Experiment gives Sr2IrO4 (I41/acd) a volume of 13.89 Å³/atom (diffraction). At the DFT-LDA level, layered perovskite distrontium iridium tetroxide (compare: mixture) shows a V0 (LDA) of 13.20 Å³ per atom, a LDA formation energy of -2.337 eV per atom and a LDA max. site moment of 0.00 μB.
At the DFT-LDA level, VPd15Se32 (#2) (compare: elements) shows a V0 (LDA) of 18.74 Å³ per atom, a LDA formation energy of -0.359 eV per atom and a LDA max. site moment of 1.09 μB.
At the DFT-LDA level, V5Al2C3 (R-3m) (compare: mixture) shows a V0 (LDA) of 10.84 Å³ per atom and a LDA formation energy of -0.597 eV per atom.
Experiment gives SnPt (P63/mmc) a volume of 19.81 Å³/atom (diffraction) and a formation enthalpy of -117 kJ/mol (NiAs type, 298 K). According to DFT-LDA, niggliite (SnPt) (compare: elements) has a V0 (LDA) of 19.60 Å³ per atom and a LDA formation energy of -0.597 eV per atom.
Measurements on Ta (Im-3m) find a volume of 18.06 Å³/atom (diffraction). At the DFT-LDA level, Ta (tantalum) (#229) (compare: structure) shows a V0 (LDA) of 17.23 Å³ per atom and a LDA formation energy of 0.000 eV per atom.
At the DFT-LDA level, ZnCdTe2 (#122) (compare: elements) shows a V0 (LDA) of 29.73 Å³ per atom and a LDA formation energy of -0.376 eV per atom.
At the DFT-LDA level, CuPdMg3 (#63) (compare: mixture) shows a V0 (LDA) of 16.01 Å³ per atom and a LDA formation energy of -0.334 eV per atom.
According to DFT-LDA, SnRh2As (#14) (compare: mixture) has a V0 (LDA) of 16.21 Å³ per atom and a LDA formation energy of -0.575 eV per atom.
In the lab, BiAuCa (F-43m) shows a volume of 26.80 Å³/atom (diffraction). According to DFT-LDA, cubic BiAuCa (compare: mixture) has a V0 (LDA) of 25.77 Å³ per atom and a LDA formation energy of -0.794 eV per atom.
In the lab, Mg2SiO4 (Imma) shows a volume of 9.63 Å³/atom (diffraction) and a formation enthalpy of -2147 kJ/mol (powder, 298 K, drop-solution calorimetry). At the DFT-LDA level, wadsleyite (magnesium orthosilicate) (compare: structure) shows a V0 (LDA) of 9.34 Å³ per atom and a LDA formation energy of -3.141 eV per atom.
At the DFT-LDA level, Ti5VC6 (C2/m) (compare: elements) shows a V0 (LDA) of 9.46 Å³ per atom and a LDA formation energy of -0.875 eV per atom.
At the DFT-LDA level, BaIn2 (Imma) (compare: elements) shows a V0 (LDA) of 29.89 Å³ per atom and a LDA formation energy of -0.586 eV per atom.
Measurements on La5Sb3 (P63/mcm) find a formation enthalpy of -1.106 eV/atom (300 K, direct-reaction isoperibol calorimetry). At the DFT-LDA level, La5Sb3 (#193) (compare: mixture) shows a V0 (LDA) of 30.78 Å³ per atom, a LDA formation energy of -1.019 eV per atom and a LDA max. site moment of 0.00 μB.
At the DFT-LDA level, InNi2Sc2 (#127) (compare: mixture) shows a V0 (LDA) of 15.86 Å³ per atom and a LDA formation energy of -0.588 eV per atom.
At the DFT-LDA level, Sr16Ge7O28(CO4) (P1) (compare: mixture) shows a V0 (LDA) of 13.83 Å³ per atom and a LDA formation energy of -2.815 eV per atom.
According to DFT-LDA, C14 Laves phase Ag2K (compare: elements) has a V0 (LDA) of 21.79 Å³ per atom and a LDA formation energy of 0.022 eV per atom.